- Mg$_{5}$AgIn$_{4}$(110) slab (P4/mmm), film 9.2 angstroms in thickness: DFT-HSE06 (remark: doubtful: it includes the strain energy of another functional's geometry) surface energy 0.7 J/m2
- C49-titanium disilicide: DFT-HSE06 (remark: doubtful: it includes the strain energy of another functional's geometry) formation energy -0.6 eV/atom; vs measured: TiSi2 (Fddd): formation enthalpy -160 kJ/mol (mass spectrometry)
- Sc2Rh5ZnB2 (P4/mbm), Se substituting for B, 1 in 8: DFT-r2SCAN substitution energy 1.8 eV
- Ga3VO7 (R3m), Ge substituting for Ga, 1 in 9: DFT-PBEsol (remark: doubtful: two programs disagree under PBEsol) largest spin moment on one atom 0.745 μB
- AuGaTe$_{2}$ (P1), iodine substituting for tellurium ($\mathrm{I_{Te}}$) (site 1 of 4), substitution level 1/12: r2SCAN+D3(BJ) theoretical gap between filled and empty levels 0.000 eV
- lead hafnium oxide(110) slab (C2/m), film 3.7 angstroms in thickness: DFT-HSE06 theoretical smallest direct gap 4.567 eV; vs measured: bulk PbHfO3 (perovskite, Pbam): band gap 3.4 eV (optical measurement)
- PdAu$_{4}$Ag$_{4}$ (I4/mmm): MS0 (remark: doubtful: it includes the strain energy of another functional's geometry) formation energy -0.1 eV/atom
- ZrPtSe4 (C2/m): PET-MAD-S 1.6+D3(BJ) (machine-learned potential) formation energy -1.0 eV/atom
- ordered Ga$_{0.5}$Al$_{0.5}$As (P1): DFT-r2SCAN theoretical widest gap near the Fermi level 1.431 eV, theoretical gap between filled and empty levels 1.431 eV
- Pb3SnS3Se (R3m): DFT-HSE06 formation energy -0.5 eV/atom
- Ta$_{3}$B$_{4}$ (Immm): DFT-r2SCAN lattice constant a 3.133 Å, lattice constant b 3.288 Å, lattice constant c 14.01 Å, density 13.49 g/cm³, mean distance to the nearest neighbour 2.063 Å, mean distance from Ta to its 7 nearest neighbours 2.414 Å; vs measured: a = 3.133 Å (on the paper's own axes), density 13.5 g/cm³ (D7b, orthorhombic)
- WRh$_{7}$ (Fm$\bar{3}$m): mBEEF density of states within about 0.4 eV of the Fermi level 0.968 states/eV per atom
- TiNbNi2 (Imma): DFT-PBEsol bulk modulus 188 GPa
- Ba$_{3}$Ag$_{7}$In$_{2}$ (R$\bar{3}$m): PET-OMat-S (machine-learned potential) formation energy -0.2 eV/atom
- Nb2WCN2 (P-6m2), (11-20) surface, 7.3 Å film: DFT-HSE06 theoretical band gap 0.0 eV
- Ba$_{2}$ZnSn(110) slab (Fm$\bar{3}$m), film 5.8 angstroms in thickness: TM (remark: doubtful) work function 2.5 eV
- Cd$_{5}$HgSSe$_{5}$ (R3), neutral selenium monovacancy ($\mathrm{V_{Se}}$) (site 3 of 3), 24-atom supercell: DFT-PBEsol theoretical widest gap near the Fermi level 0.598 eV, theoretical gap between filled and empty levels 0.598 eV
- Co$_{2}$PtNi (P4/mmm), neutral cobalt on the nickel site ($\mathrm{Co_{Ni}}$), 32-atom supercell: DFT-HSE06 net spin moment of the cell 43.21 μB, largest spin moment on one atom 2.218 μB
- LaFe4Al8 (I4/mmm), neutral Al vacancy (10-fold site), 26-atom cell: DFT-r2SCAN (remark: doubtful) net spin moment of the cell 16.96 μB
- Ni$_{6}$Au$_{2}$Sn$_{9}$Pb$_{3}$ (Pm): PET-OMat-S (machine-learned potential) volume 21 Å³/atom
- In$_{2}$Ga$_{3}$Al$_{3}$P$_{8}$ (Pm), germanium substituting for indium ($\mathrm{Ge_{In}}$) (site 1 of 2), substitution level 1/4: vdW-DF-cx theoretical widest gap near the Fermi level 0.642 eV, theoretical gap between filled and empty levels 0.000 eV
- gamma-gallium(II) selenide, sodium substituting for gallium ($\mathrm{Na_{Ga}}$) (site 1 of 2), substitution level 1/14: r2SCAN+D3(BJ) substitution energy 0.4 eV
- hafnon (hafnium orthosilicate), iron substituting for silicon ($\mathrm{Fe_{Si}}$), substitution level 1/8: DD-RSH-CAM (remark: doubtful: the run may have ended in a false, metastable or unconverged electronic or spin state) theoretical widest gap near the Fermi level 6.269 eV, theoretical gap between filled and empty levels 0.000 eV; vs measured: undoped HfSiO4 (amorphous): band gap 6.0 eV
- Pt$_{2}$Au(110) slab (I4/mmm), film 7.9 angstroms in thickness: DFT-PBEsol surface energy 1.9 J/m2